DFT results

DFT (PBEsol) run on Ag3YGa2Se6 (space group I-4) finished: atomic volume = 25.9 A^3/atom
HSE06 hybrid DFT run on NiCu5Al4 (space group P3m1) finished: calculated energy gap = 0.00 eV
r2SCAN meta-GGA run on Pd2Pt2Al (space group I4/mmm) finished: D_calc = 14.23 g/cm³, ⟨dNN⟩ = 2.646 Å, unit-cell parameter a = 2.832 Å, unit-cell parameter c = 18.33 Å, average nearest-neighbor distance at the 12-coordinate Pt site = 2.822 Å
LDA+U run on Na3CrO4 (space group I-42m) finished: largest atomic spin magnetic moment = 1.050 μ_B
r2SCAN meta-GGA run on Ca3Cu2Hg2P4 (space group P-3m1) finished: B0 = 67 GPa
r2SCAN meta-GGA run on YLuTa2N4O2 (space group Fmm2) finished: harmonic average of the effective mass of holes over crystal directions = 0.358 m_0, 50th-percentile optical transition energy = 5.054 eV
DFT (PBEsol) run on B2 NiMn (space group Pm-3m), -2% uniaxial strain along [001] (remark: doubtful) finished: E_strained − E_unstrained = -0.523 meV per atom
DFT (PBEsol) run on SnPb2TeO4Br2 (space group Amm2), (100) biaxial strain, ε = -2.4% finished: me* = 0.31 m_0
DFT (PBEsol) run on ordered Mg0.5Zn0.5Se (space group P3m1) finished: harmonic average of the effective mass of holes over crystal directions = 0.344 m_0, Hill shear modulus = 19.18 GPa, isotropic Young's modulus in the Voigt–Reuss–Hill (VRH) scheme = 51.55 GPa, C11 = 82.41 GPa, C12 = 43.35 GPa
DFT (PBEsol) run on Mn6BSi2 (space group P-62m), ferromagnetic configuration (remark: doubtful: two programs disagree under PBEsol) finished: power reflection coefficient at 589 nm = 62.03 %, extinction coefficient at 589 nm = 3.931
r2SCAN+SOC run on CuCo (space group Pmma) finished: total magnetic moment per atom = 0.92 μ_B/atom
MACE-MPA-0 (machine-learned potential) run on MnCoNi14 (space group Amm2) finished: ΔHf = -0.01 eV atom⁻¹
r2SCAN meta-GGA run on Pt2Pb5 (space group R-3m), lattice parameters set to Pt2Sn5 values finished: B0 = 127 GPa
MS1 run on BaZnSn3 (space group I4mm) finished: DOS within ~0.2 eV of EF = 0.353 states/eV per atom
MACE-MPA-0 (machine-learned potential) run on NiSe (space group Cmcm) finished: atomic volume = 15.6 A^3/atom [expt.: NiSe (P63/mmc): volume = 15.55 Å³/atom (diffraction)]
r2SCAN+D3(BJ) run on C13H10N4Se5 (space group C2) finished: calculated energy gap = 0.86 eV
HISS run on Y5NiSe4 (space group I4/m), (001) biaxial strain, ε = +2.4% finished: DOS within ~0.2 eV of EF = 0.581 states/eV per atom, E_strained − E_unstrained = 12.68 meV per atom, mean biaxial stress (tension positive) = 3.211 GPa
DFT (PBEsol) run on Sn3Cu2AgS8 (space group R-3m) finished: ΔHf = -0.36 eV atom⁻¹
PET-MAD-S 1.6 (machine-learned potential) run on BaGe2Te3 (space group P-3m1) finished: C44 = 39.71 GPa, isotropic Poisson ratio (VRH) = 0.244, polycrystalline longitudinal sound velocity = 3.619 km s⁻¹, transverse elastic wave velocity in the polycrystal = 2.105 km s⁻¹, θD from the mean sound velocity = 218.9 K
DFT-LDA run on ordered GaSb0.6As0.4 (space group C2) finished: atomic volume = 25.4 A^3/atom
EAM (force field) run on TiW5Al2 (space group P-4m2) finished: atomic volume = 17.0 A^3/atom
HSE06+D3 run on C5FeO5 (space group C2/c), at 4 GPa (remark: doubtful) finished: harmonic average of the effective mass of holes over crystal directions = 4.931 m_0
DFT (PBEsol) run on Nb2Pd4InGa (space group Pmmm), under +4.5% shear between [001] and [100] finished: DOS within ~0.2 eV of EF = 0.641 states/eV per atom, E_strained − E_unstrained = 9.429 meV per atom, shear component of the stress tensor = 4.224 GPa
vdW-DF2 run on Fe7Pd3 (space group P3m1), lattice parameters set to Fe7Co3 values finished: DOS within ~0.2 eV of EF = 1.345 states/eV per atom, spin polarization around the Fermi energy = -26.55 %, largest atomic spin magnetic moment = 2.601 μ_B
DFT (PBEsol) run on Ca2MoRuO6 (space group C2/m) finished: DOS within ~0.2 eV of EF = 0.573 states/eV per atom
DFT (PBEsol) run on TiW2NiSi4 (space group Pm) finished: B0 = 203 GPa
GFN1-xTB (tight binding) run on Ti2Pt3S3Se7 (space group P3m1) (remark: doubtful: the gap is so narrow that the bands may be crossed or inverted) finished: calculated smallest direct gap = 0.033 eV
HSE06 hybrid DFT run on NbTi2SnS8 (space group P3m1) finished: calculated energy gap = 0.00 eV
DFT (PBEsol) run on Cd2SnS3 (space group C2/m), Immm order finished: DOS within ~0.4 eV of EF = 0.132 states/eV per atom
rev-vdW-DF2 run on PdTe6Br2 (space group P-1) finished: DOS within ~0.2 eV of EF = 0.269 states/eV per atom, Hill shear modulus = 10.84 GPa, isotropic Young's modulus in the Voigt–Reuss–Hill (VRH) scheme = 28.99 GPa, isotropic Poisson ratio (VRH) = 0.337
DFT (PBEsol) run on ZrNiPdSi2 (space group I-4m2) finished: ΔHf = -0.86 eV atom⁻¹
GW (G₀W₀@r2SCAN) run on downeyite (SeO2) finished: calculated energy gap = 5.48 eV